Computed values

Experiment gives unstrained MgTa2O6 (P42/mnm) a band gap of 4.28 eV (absorption edge in optical transmission). trirutile-type MgTa2O6 (uniaxial [110] strain of +1.5%) was studied in DD-RSH-CAM, where its calculated band gap equals 5.4 eV.
orthorhombic LuCuO3 (lutetium copper oxide) in Pbcm was studied in MACE-MPA-0 (machine-learned potential) (remark: without LO-TO splitting), where its ω_max(Γ) equals 652 cm^-1.